DFT results

Task: estimate the r2SCAN+D3 result for EuIrGe3 in I4mm.
Answer: c33 182 GPa, c44 45.5 GPa and c66 47.3 GPa

Q: What does r2SCANh give for Ag?
A: The average volume per atom is 17.3 A^3/atom.
Experiment gives it a volume of 16.87 Å³/atom (diffraction).

Q: What does HSE06 hybrid DFT give for CeCoIn5 in P4/mmm?
A: The spin moment per Ce atom is 1.06 μB and the spin moment per Co atom is 1.94 μB.

Task: estimate the revTPSS result for rock-salt CeS.
Answer: spin moment per Ce atom 0.00 μB
Experimentally, it has an ordered moment of 0.57 μB (for Ce).

Q: What does G₀W₀@PBE give for Bi3O4Cl in C2/c (on the r2SCAN structure)?
A: The theoretical smallest direct band-gap energy Eg,dir is 3.85 eV.

Q: What does PBE0 give for EuBiW2O9 in Pnma?
A: The theoretical smallest direct band-gap energy Eg,dir is 3.57 eV.

Task: estimate the revPBE+D3 result for MoBr3 in Pmmn.
Answer: average volume per atom 27.3 A^3/atom
Measurements on it find a volume of 28.53 Å³/atom (diffraction).

Q: What does r2SCAN meta-GGA give for Fe2Ge3 in P-4c2?
A: The magnetic moment per atom is 0.00 Bohr magnetons per atom.